Calculations on alpha-VIr [Cmmm] (-1.5% strain along [100], no Poisson relaxation) with DFT-HSE06 yield a computed VBM–CBM gap of 0.00 eV.
Calculations on 1T-niobium ditelluride (-1.5% strain along [1-100], no Poisson relaxation) with rVV10 yield an electronic density of states near the Fermi level (within about 0.2 eV) of 0.713 states/eV per atom, an average band velocity magnitude at EF of 4.164 10⁵ m/s, an E_strained − E_unstrained of 1.878 meV per atom and a uniaxial stress σ (positive in tension) of -1.506 GPa.
Calculations on Ba3SrMg2S6 [Cm] with PET-OMat-S (machine-learned potential) yield a formation energy per atom of -1.78 eV atom⁻¹.
Calculations on Ge2N2O [Cc] with DFT-PBEsol yield a volume per atom of 13.3 A^3/atom. When Ge2N2O (Cmc21) is measured, the volume is 13.68 Å³/atom (diffraction).
Calculations on Ti3GaC [Cmcm] (ε_[001] = -2.4%, uniaxial) with r2SCAN+SOC yield an electronic density of states near the Fermi level (within about 0.2 eV) of 0.617 states/eV per atom, an E_strained − E_unstrained of 7.987 meV per atom and a uniaxial stress σ (positive in tension) of -7.671 GPa.
With DFT-r2SCAN, we obtain for cubic Laves phase TaCr2 (ε_[111] = +1%, uniaxial) a volume per atom of 13.7 A^3/atom. In the lab, unstrained TaCr2 (P63/mmc) shows a volume of 14.11 Å³/atom (diffraction).
With DFT-r2SCAN, we obtain for W3Ta [Pmm2] a room-temperature resistivity of 42.6 μΩ·cm.
Calculations on KI2 [R-3m] with r2SCAN+D3(BJ)-ATM (remark: without LO-TO splitting) yield a highest Γ-point phonon frequency of 158 cm-1.
With MACE-MPA-0 (machine-learned potential), we obtain for SrPbHf2S4O2 [Imm2] (remark: doubtful: the cell and its end members may not have kept one structure) a mixing energy relative to SrPbHf2O6 and SrPbHf2S6 in the Imm2 structure of 20.54 meV per atom.
Calculations on Ga2AlPAs2 [P3m1] (+1.5% biaxial strain in the (0001) plane, other dimensions held) with DFT-r2SCAN yield a computed VBM–CBM gap of 1.34 eV.
With vdW-DF3-opt1, we obtain for Au2SnS3 [Cc] (remark: doubtful: the gap is so narrow that the bands may be inverted) an effective mass of electrons of 0.27 mₑ.
With TPSS, we obtain for BaCa3Pd [Pm-3m] a volume per atom of 38.9 A^3/atom.
With PET-OMAD-S (machine-learned potential), we obtain for Pb2CaAsBr2Cl [P4/mmm] a G_Hill of 15.02 GPa, a Hill Young's modulus EH of 39.55 GPa, a stiffness matrix element C11 of 78.27 GPa, a stiffness matrix element C12 of 20.74 GPa, a stiffness matrix element C13 of 10.30 GPa and a stiffness matrix element C33 of 85.28 GPa.
With vdW-DF3-opt1, we obtain for NiAs-type titanium arsenide (at 4 GPa) an electronic density of states near the Fermi level (within about 0.2 eV) of 0.785 states/eV per atom and an average band velocity magnitude at EF of 3.055 10⁵ m/s.
With evGW0@r2SCAN, we obtain for Cs2H2S [C2/c] a computed VBM–CBM gap of 4.92 eV.
With optB88-vdW, we obtain for Ta3Mo [P4/nmm] a volume per atom of 17.4 A^3/atom.
Calculations on Zn3STe2 [Cmc21] with SG4 yield an effective mass of electrons of 0.11 mₑ.
Calculations on TaNiGa [P-6m2] with DFT-r2SCAN yield a volume per atom of 14.1 A^3/atom.
Calculations on WRu2Pt [P4/mmm] with DFT-HSE06 yield a computed VBM–CBM gap of 0.00 eV.
With r2SCAN+SOC, we obtain for In2Ga2N3Sb [R3m] a volume per atom of 17.2 A^3/atom.
With PET-MAD-S 1.6+D3(BJ) (machine-learned potential), we obtain for α-mercuric sulfide (+1.6% biaxial strain parallel to (11-20)) (remark: without LO-TO splitting) a highest Γ-point phonon frequency of 338 cm-1. Experimentally, unstrained HgS (cinnabar, P3121) has a highest zone-centre phonon of 347.6 cm⁻¹ (powder, Raman spectroscopy).
With DFT (LDA), we obtain for MoW3O8 [Pm-3m] (remark: doubtful: it includes the strain energy of another functional's geometry) a mixing energy relative to MoO2 and WO2 in the Fm-3m structure of 2.452 meV per atom.
With r2SCAN+D3(BJ), we obtain for Sb2Te2S [C2/m] a unit-cell parameter a of 7.193 angstrom, a unit-cell edge length b of 4.150 angstrom, a length of lattice vector c of 10.28 angstrom, a crystal density of 5.911 g/cc, a mean nearest-neighbor separation of 2.932 angstrom and an average nearest-neighbor distance around Sb (CN = 6) of 2.939 angstrom.
With DFT-r2SCAN, we obtain for In3AlAs2Sb2 [P3m1] (+2% uniaxial strain along [0001]) a unit-cell parameter a of 4.371 angstrom, a length of lattice vector c of 14.81 angstrom, a crystal density of 5.184 g/cc, a mean nearest-neighbor separation of 2.661 angstrom, a shortest bond length from Sb to its first coordination sphere of 2.771 angstrom and a maximum first-shell Sb–neighbour separation r_max of 2.867 angstrom.